DFT results

| crystal | space group | system | method | remark | result | experiment |
|---|---|---|---|---|---|---|
| Ba2LuTaS6 | P21/c | (010) surface | r²SCAN | - | surface energy 0.57 J/m2 | - |
| Cs2Sc(HPO3)2Cl | P-3m1 | - | r²SCAN | - | electronic permittivity 2.65; lowest optical vibration at Γ -46 cm⁻¹; highest vibration at Γ, with the longitudinal shift 2348 cm⁻¹ | - |
| Gd2Y2O4TeF2 | I4/mmm | - | HSE | - | formation energy -3.59 eV/atom | - |
| In3AsSe3 | Cm | - | AMSET without the carriers' screening of phonons (r2SCAN's bands fitted to HSE06's, with spin-orbit coupling) | - | mobility of holes at 600 K by AMSET 6 cm²/(V s); peak power factor with holes at 600 K by AMSET 6.3 μW/(cm K²); Seebeck coefficient with 10¹⁹ holes per cm³ at 600 K by AMSET 456 μV/K; peak figure of merit with holes at 600 K for an assumed lattice 0.33; mobility of holes at 600 K by AMSET along the second-best axis 1 cm²/(V s); rate at which polar phonons scatter holes in the pure crystal at 600 K 305.1 per ps | - |
| LiGaGeSi2As2 | R3m | temperature: 300, mass of: Li, mass: 23.0 | Boltzmann equation in PET-MAD, on a structure that the potential relaxed and DFT didn't, with Li's mass set to 23 | - | mean lattice thermal conductivity at 300 K by the Boltzmann equation in a learned potential, with one element's mass changed 11.57 W/(m K); lattice thermal conductivity in its best direction at 300 K by the Boltzmann equation in a learned potential, with one element's mass changed 15.15 W/(m K); lattice thermal conductivity in its worst direction at 300 K by the Boltzmann equation in a learned potential, with one element's mass changed 4.42 W/(m K); ratio of the best direction's lattice thermal conductivity to the worst's at 300 K by the Boltzmann equation in a learned potential, with one element's mass changed 3.43; mean lattice thermal conductivity with one isotope of each element at 300 K by the Boltzmann equation in a learned potential, with one element's mass changed 12.03 W/(m K); mean width of the phonons, as a share of their frequency, at 300 K by the Boltzmann equation in a learned potential, with one element's mass changed 0.96 % | - |
| SiO(SeO3) | Pnma | (011) surface | r2SCAN+rVV10 | perhaps lowered by a distortion | surface energy 0.52 J/m2 | - |
| Pb7Bi4Te11Se2 | P-1 | temperature: 300 | Boltzmann equation in PET-MAD, on a structure that the potential relaxed and DFT didn't | - | mean lattice thermal conductivity at 300 K by the Boltzmann equation in a learned potential 0.69 W/(m K); lattice thermal conductivity in its best direction at 300 K by the Boltzmann equation in a learned potential 0.78 W/(m K); lattice thermal conductivity in its worst direction at 300 K by the Boltzmann equation in a learned potential 0.63 W/(m K); ratio of the best direction's lattice thermal conductivity to the worst's at 300 K by the Boltzmann equation in a learned potential 1.25; mean lattice thermal conductivity with one isotope of each element at 300 K by the Boltzmann equation in a learned potential 0.69 W/(m K); mean width of the phonons, as a share of their frequency, at 300 K by the Boltzmann equation in a learned potential 5.71 % | - |
| Ba2AuAs | Fm-3m | - | r2SCAN+rVV10 | - | density 7.31 g/cm³; energy above competing phases 16 meV/atom; cohesive energy 3.97 eV/atom | - |
| HfSi | Cmcm | - | r²SCAN | - | volume 16.9 Å³/atom | HfSi (Pnma): volume = 16.97 Å³/atom (diffraction) |
| KBaInMoO6 | F-43m | wavelength: 248 | HSE06 with independent particles | - | absorption coefficient at 248 nm on HSE06's bands 57.28 per μm; electronic permittivity by independent particles on HSE06's bands 4.57; Abbe number on HSE06's bands 18.2 | - |
| Au10Ga2Al33N35 | P3m1 | wavelength: 555, thickness: 200 | r²SCAN | - | least plasma energy over polarisations 0.00 eV; ratio of the second-greatest to the greatest of the three principal plasma energies 1; reflectance at 555 nm 8 %; plasmonic quality −ε1/ε2 at 555 nm 0.00; lightness L* 36; redness a* 3 | - |
| KMgPO4·H2O | Pmn21 | - | r²SCAN | - | formation energy -2.23 eV/atom | - |
| RhAsSe | Pbca | - | HSE | - | calculated band gap 1.31 eV | - |
| PbBi6O12 | P-1 | - | r²SCAN | - | volume 16.0 Å³/atom | - |
| Zr3N2 | Immm | - | r2SCAN, for the best-conducting or the mean polarisation | above a zero of ε1 at 1.39 eV that is too damped to count | energy of the lowest plasmon for the best-conducting or the mean polarisation 14.76 eV | - |
| 2H-CuScO2 | P63/mmc | temperature: 300 | HSE | - | lattice thermal conductivity along c at 300 K by the Boltzmann equation in HSE06 49.37 W/(m K) | - |
| PbBi2S4 | R-3m | - | r2SCAN+rVV10 | - | shear modulus 23 GPa; Young's modulus 58 GPa | - |
| AlCrO3 | R3c | temperature: 600, mass of: Al, mass: 52.0 | Boltzmann equation in r2SCAN+U, with Al's mass set to 52 | without scattering by spins | mean lattice thermal conductivity at 600 K by the Boltzmann equation in r2SCAN+U, with one element's mass changed 12.75 W/(m K); lattice thermal conductivity in its best direction at 600 K by the Boltzmann equation in r2SCAN+U, with one element's mass changed 13.54 W/(m K); lattice thermal conductivity in its worst direction at 600 K by the Boltzmann equation in r2SCAN+U, with one element's mass changed 12.36 W/(m K); ratio of the best direction's lattice thermal conductivity to the worst's at 600 K by the Boltzmann equation in r2SCAN+U, with one element's mass changed 1.10; mean lattice thermal conductivity with one isotope of each element at 600 K by the Boltzmann equation in r2SCAN+U, with one element's mass changed 12.77 W/(m K); lattice thermal conductivity along a at 600 K by the Boltzmann equation in r2SCAN+U, with one element's mass changed 12.36 W/(m K) | - |
| CaCu2O3 | Cmmm | - | HSEsol | - | calculated least direct gap 3.51 eV; density 5.13 g/cm³; energy above competing phases 29 meV/atom | - |
| Hg2GaSCl2 | C2/m | - | HSEsol | - | formation energy -0.73 eV/atom | - |
| ZrRhBi | P63mc | - | r²SCAN | - | formation energy -0.81 eV/atom | - |
| Mg2ZnGa4 | I4/mmm | - | r²SCAN | - | density 5.10 g/cm³; energy above competing phases 22 meV/atom; cohesive energy 2.44 eV/atom; states at Fermi level 0.39 per eV per atom | - |
| Cs28HgZn7P14 | R-3 | - | HSE | - | calculated band gap 1.51 eV | - |
| TmS2(100) | P4/nmm | - | r2SCAN+rVV10 | perhaps lowered by a distortion | surface energy 0.83 J/m2 | - |